DFT results

Compound  Symmetry  Case  Theory  Remark  Result  experiment
beta-AlNi  -  -  LDA  -  density of states N(E) averaged over approximately EF ± 0.2 eV 0.406 states/eV per atom; average vF 7.196 10⁵ m/s  -
Ni2OSe  R-3m  -  PW91  -  density of states N(E) averaged over approximately EF ± 0.2 eV 0.740 states/eV per atom; average vF 3.180 10⁵ m/s  -
Cu3Sn  P6_3/mmc  -  r²SCAN+D3(BJ)  -  density of states N(E) averaged over approximately EF ± 0.2 eV 0.243 states/eV per atom; modulus of rigidity (Hill average) 51.68 GPa; VRH Young's modulus 137.4 GPa; energy relative to the Pmmn phase -5.62 meV/atom; Poisson's ratio (Voigt–Reuss–Hill average) 0.330; vL (polycrystal) 4.661 km s⁻¹  Cu3Sn (Pmmn): shear modulus = 41.69 GPa (293 K, from Young's modulus and Poisson's ratio measured in compression); Cu3Sn (phase not stated): Young's modulus = 133 GPa (296 K), Poisson's ratio = 0.299 (298 K)
Au2CuIn  P4/mmm  under biaxial strain of +2% in the (001) plane  PBEsol  -  density of states N(E) averaged over approximately EF ± 0.2 eV 0.297 states/eV per atom; average vF 11.33 10⁵ m/s  -
Co3NiGe4  R3  -0.8% biaxial strain in the (0001) plane  r2SCAN  doubtful: the k-mesh, or the interpolation on it, may be too coarse  density of states N(E) averaged over approximately EF ± 0.2 eV 0.417 states/eV per atom  -
HfMo2C2Si  P3m1  -  r2SCAN  -  density of states N(E) averaged over approximately EF ± 0.2 eV 0.742 states/eV per atom  -
B1 ZnSe  -  -  SCAN  doubtful  density of states N(E) averaged over approximately EF ± 0.2 eV 0.200 states/eV per atom  -
SmPd2Ga2  I4/mmm  -  LDA (VWN)  -  density of states N(E) averaged over approximately EF ± 0.2 eV 2.366 states/eV per atom; spin polarization near the Fermi level 79.16 %; maximum local spin moment 5.596 μ_B  -